{"formula": "Gd2GaAl3", "sg": "R-3m", "xc": "DFT (r2SCAN)", "magnetization M [μ_B/atom]": 2.52}
{"formula": "thallium monosulfide (TlS)", "sg": "#71", "xc": "r²SCAN+rVV10", "theoretical band gap [eV]": 0.98, "experiment": "TlS (I4/mcm): band gap 0.9 eV"}
{"formula": "Bi2Y6Se5S7", "sg": "#6", "xc": "r²SCAN+D4", "magnetization M [μ_B/atom]": 0.00}
{"formula": "pyrite-type manganese ditelluride", "xc": "DFT (r2SCAN)", "maximum on-site magnetic moment [Bohr magnetons]": 4.40, "spontaneous magnetization [T]": 0.00, "lowest energy among non-FM spin configurations, referenced to FM [meV per magnetic atom]": -97, "experiment": "ordered moment 5 μB (cubic, for Mn, 4.2 K)"}
{"formula": "Sr3Ni2O6", "sg": "C2/c", "xc": "r²SCAN+U", "atomic volume [Å³ per atom]": 12.9}
{"formula": "BeLi4N2", "sg": "#166", "xc": "DFT (r2SCAN)", "mass per unit volume [g/cc]": 1.66, "decomposition energy (negative if stable) [meV atom⁻¹]": -14, "cohesion energy [eV per atom]": 3.51}
{"formula": "PbCdBa", "sg": "#186", "xc": "DFT (r2SCAN)", "bulk modulus K [GPa]": 30}
{"formula": "RhCr3N", "sg": "#221", "xc": "DFT (r2SCAN)", "mass per unit volume [g/cc]": 7.48, "cohesion energy [eV per atom]": 4.47, "Fermi-level density of states [per eV per atom]": 0.736}
{"formula": "L21 AlZrPd2", "xc": "the RPA on formation and cohesion (on PBEsol's orbitals)", "remark": "from hcp Zr", "RPA energy of formation ΔEf [eV per atom]": -0.84}
{"formula": "W2Ti2N3", "sg": "#166", "xc": "DFT (r2SCAN)", "atomic volume [Å³ per atom]": 10.6}
{"formula": "TiBAsO6", "sg": "#3", "xc": "hybrid DFT (HSE06)", "ΔHf [eV per atom]": -2.20}
{"formula": "Bi3Pd3Y2Lu", "sg": "#119", "xc": "r²SCAN+rVV10", "theoretical band gap [eV]": 0.00}
{"formula": "BiTl2K2", "sg": "#64", "xc": "DFT (PBE)", "ΔHf [eV per atom]": -0.24}
{"formula": "Mn5CuNa4O10", "sg": "#2", "xc": "DFT (r2SCAN)", "ΔHf [eV per atom]": -1.92}
{"formula": "SrCaPd", "sg": "Pnma", "xc": "DFT (r2SCAN)", "magnetization M [μ_B/atom]": 0.00}
{"formula": "PtSeS", "sg": "P3m1", "xc": "hybrid DFT (HSE06)", "theoretical band gap [eV]": 0.54}
{"formula": "HP3-silicon(IV) sulfide", "xc": "r²SCANh", "atomic volume [Å³ per atom]": 22.2, "experiment": "volume 21.34 Å³/atom (diffraction)"}
{"formula": "AuIrSc2Sb2", "sg": "#122", "xc": "DFT (PBE)", "atomic volume [Å³ per atom]": 22.2}
{"formula": "CrF3", "sg": "Pm-3m", "xc": "r²SCAN+U", "maximum on-site magnetic moment [Bohr magnetons]": 2.39, "spontaneous magnetization [T]": 0.00, "lowest energy among non-FM spin configurations, referenced to FM [meV per magnetic atom]": -60, "experiment": "CrF3 (R-3c): ordered moment 3 μB (for Cr, 4.2 K)"}
{"formula": "BeOsV", "sg": "#62", "xc": "DFT (r2SCAN)", "ΔHf [eV per atom]": -0.23}
{"formula": "K4Na2S3", "sg": "Ama2", "xc": "hybrid DFT (HSE06)", "theoretical band gap [eV]": 3.25}
{"formula": "W5TiC6", "sg": "#166", "xc": "DFT (r2SCAN)", "shear elastic modulus [GPa]": 274, "Young's modulus [GPa]": 663}
{"formula": "LiYPdGe2", "sg": "I-4m2", "xc": "DFT (r2SCAN)", "atomic volume [Å³ per atom]": 17.8}
{"formula": "MnCuK2F6", "sg": "#83", "xc": "r²SCAN+U", "ΔHf [eV per atom]": -2.72}
{"formula": "TlFeO2", "sg": "I-42d", "xc": "DFT (r2SCAN)", "ΔHf [eV per atom]": -1.32}
{"formula": "KAuC2N2", "sg": "#148", "xc": "hybrid DFT (HSE06)", "theoretical band gap [eV]": 3.57}
{"formula": "AlIr4TaLi2", "sg": "#123", "xc": "DFT (PBE)", "magnetization M [μ_B/atom]": 0.00}
{"formula": "La2BNI2", "sg": "#8", "xc": "r²SCAN+rVV10", "atomic volume [Å³ per atom]": 28.9}
{"formula": "RuAgF7", "sg": "#186", "xc": "r²SCAN+rVV10", "maximum on-site magnetic moment [Bohr magnetons]": 1.55, "spontaneous magnetization [T]": 0.00, "lowest energy among non-FM spin configurations, referenced to FM [meV per magnetic atom]": -44}
{"formula": "Li2PbSiS4", "sg": "I-42m", "xc": "r²SCAN+rVV10", "mass per unit volume [g/cc]": 3.90, "decomposition energy (negative if stable) [meV atom⁻¹]": -25, "cohesion energy [eV per atom]": 4.03}
{"formula": "Ga2LiBrCl6", "sg": "#1", "xc": "r²SCAN+rVV10", "atomic volume [Å³ per atom]": 26.2}
{"formula": "CuBiLi4S4", "sg": "#164", "xc": "r²SCAN+D4", "mass per unit volume [g/cc]": 4.06}